Crystal; Space group; Case; Functional; Remark; Result; expt.
Y2C3N6; C2/m; +2% uniaxial strain along [010], other dimensions held; SevenNet-l3i5 (machine-learned potential); -; "strain energy Es 1.862 meV atom⁻¹; σ (uniaxial, tension positive) 2.228 GPa"; -
tetragonal ordered MnCo₂Si₀.₅Ge₀.₅; P4/mmm, no. 123; -; MVS; -; "DOS within ~0.2 eV of EF 0.444 states/eV per atom; spin polarisation near the Fermi level 10.76 %; maximum spin magnetic moment on a single atom 3.334 μ_B"; -
tetragonal SrPtIn₆; P4/mmm, no. 123; -; MACE-MPA-0 (machine-learned potential); -; formation energy per atom -0.35 eV/atom; -
V4RhPt; F-43m; -; DFT (LDA); -; DOS within ~0.2 eV of EF 0.944 states/eV per atom; -
tetragonal Ta₄Ru₂NiAl₉; P4mm, no. 99; -4.5% isotropic strain within the (001) plane; DFT (r2SCAN); -; "length of lattice vector a 3.726 Å; cell parameter along the c axis 16.91 Å; mass density 8.681 g/cm3; average nearest-neighbor distance 2.611 Å; smallest first-neighbour distance of tantalum 2.635 Å; longest Ta–X distance (X = first-shell neighbor) 2.902 Å"; -
monoclinic SnReS₄; C2/m, no. 12; -; rVV10; -; formation energy per atom -0.40 eV/atom; -
orthorhombic ordered FeCl₀.₅I₂.₅; Amm2, no. 38; -; r2SCAN+rVV10; -; total magnetic moment per atom 1.02 μ_B/atom; -
orthorhombic V₄CdO₁₀; Amm2, no. 38; +1.5% strain along [001], no Poisson relaxation; PBEsol+DMFT; -; "long-time d-shell moment in the paramagnet (maximum over sites) 1.022 μ_B; max. d-shell μ_inst 1.624 μ_B"; -
In; I4/mmm; +3% uniaxial strain along [001]; DFT (r2SCAN); -; "DOS within ~0.2 eV of EF 0.407 states/eV per atom; mean Fermi velocity ⟨vF⟩ 16.32 10⁵ m/s"; -
scheelite strontium tungsten oxide; -; -2.4% isotropic strain within the (110) plane; DFT (r2SCAN); -; "strain energy Es 8.459 meV atom⁻¹; average in-plane normal stress (+ tensile, − compressive) -3.294 GPa"; -
orthorhombic Hf₂Pt₃Cu₃; Pmmm, no. 47; at p = 6 GPa; DFT (PBEsol); -; mean atomic volume 14.6 Å³ per atom; -
tetragonal ordered PtS₀.₅Se₀.₅; P-4m2, no. 115; -; DFT (r2SCAN); -; theoretical minimum direct band gap 0.444 eV; -
cubic NaBaHgSb; F-43m, no. 216; -; DFT (r2SCAN); -; conduction-band effective mass 0.21 m_e; -
orthorhombic Fe₄Ag₃Pt₂; Imm2, no. 44; -; DFT (PBEsol); -; "mass density 12.25 g/cm3; average nearest-neighbor distance 2.548 Å; length of lattice vector a 3.860 Å; lattice parameter b 8.096 Å; cell parameter along the c axis 8.127 Å; avg. NN distance at the Ag site (12 neighbors) 2.760 Å"; -
orthorhombic SrSn₂Se₃; Immm, no. 71; -; DFT (PBEsol); -; B0 52 GPa; -
trigonal GaAl₄BP₆; P3m1, no. 156; keeping the GaAl₄BAs₆ lattice; DFT (r2SCAN); -; "average nearest-neighbor distance 2.345 Å; d_avg (P site to first-shell neighbours) 2.403 Å"; -
trigonal ordered In₀.₅Ga₀.₅S; P3m1, no. 156; -; rev-vdW-DF2; -; B0 31 GPa; -
hexagonal Ti₂ZrC; P6₃/mmc, no. 194; keeping the Ti₂AlC lattice; hybrid DFT (HSE06); -; DOS within ~0.2 eV of EF 0.445 states/eV per atom; -
monoclinic Au₃InSbBi; P2₁/m, no. 11; -; MACE-MPA-0 (machine-learned potential); -; lowest ω_opt(Γ) (< 0 if imaginary) 20.28 1/cm; -
rhombohedral La₂CdPtO₆; R-3, no. 148; +2.4% strain along [1-100], no Poisson relaxation; hybrid DFT (HSE06); -; theoretical electronic band gap 3.34 eV; -
triclinic C₈H₆N₂O₂S₄; P-1, no. 2; at p = 1 GPa; r2SCAN-L; -; harmonic mean of the directional hole effective masses 0.816 m_e; -
trigonal ordered Hg₀.₅Cd₀.₅Se₀.₅Te₀.₅; P3m1, no. 156; +2.4% strain along [1-100], no Poisson relaxation; hybrid DFT (HSE06); -; theoretical electronic band gap 0.15 eV; -
trigonal Ti₃Pt₂NiSi₃; P3m1, no. 156; +2% uniaxial strain parallel to [11-20]; LAK; doubtful; conduction-band effective mass 2.38 m_e; -
tetragonal MnPt₅Sb; P4/mmm, no. 123; keeping the MnCu₅Sb lattice; hybrid DFT (HSE06); -; theoretical electronic band gap 0.00 eV; -
tetragonal Ti₄N₃; I4/mmm, no. 139; at p = 10 GPa; DFT (LDA); -; DOS within ~0.2 eV of EF 0.506 states/eV per atom; -
monoclinic selenious anhydride (SeO₂); Cc, no. 9; -; r2SCAN+D3(BJ); -; theoretical electronic band gap 3.38 eV; -
Zn2SnSiBi4; I-4; -; optPBE-vdW; -; formation energy per atom 0.14 eV/atom; -
monoclinic NaNCO; Cm, no. 8; keeping the AgNCO lattice; hybrid DFT (HSE06); -; theoretical minimum direct band gap 5.910 eV; -
monoclinic AlAsSe; P2₁/m, no. 11; -; HSE06+D3; -; "theoretical minimum direct band gap 1.884 eV; GH 10.28 GPa; E_Hill 25.58 GPa; polycrystalline Poisson's ratio ν (Hill average) 0.243"; -
Zr2VS2Se4; P3m1; -; vdW-DF2; -; "DOS within ~0.2 eV of EF 0.315 states/eV per atom; spin polarisation near the Fermi level 71.79 %; maximum spin magnetic moment on a single atom 1.467 μ_B"; -
Al2SiO5; Pnnm; -; rigid-ion Morse (force field); -; mean atomic volume 10.5 Å³ per atom; volume = 10.69 Å³/atom (diffraction)
TiP-type HfAs; -; +3% biaxial strain parallel to (0001), zero out-of-plane strain; PET-OMat-S (machine-learned potential); -; "strain energy Es 27.27 meV atom⁻¹; average in-plane normal stress (+ tensile, − compressive) 6.778 GPa"; -